{"compound": "BaAl(BO₃)F₂", "space_group": "P6̄2c, hexagonal", "method": "r²SCAN", "calculated VBM–CBM gap [eV]": 7.21, "measured": "optical gap 7.52 eV (UV absorption edge)"}
{"compound": "Mg2InC", "space_group": "P21/m", "method": "r²SCAN", "ρ_calc [g cm⁻³]": 3.61, "energy above the convex hull of competing phases [meV/atom]": 53, "cohesive energy [eV/atom]": 3.40, "DOS at the Fermi level [per eV per atom]": 0.31}
{"compound": "PdTiS₂", "space_group": "Pnma, orthorhombic", "method": "r2SCAN+rVV10", "calculated VBM–CBM gap [eV]": 0.00}
{"compound": "C30H10O2N10S12", "space_group": "P-1", "method": "HSE06+D3", "volume [Å3/atom]": 12.9}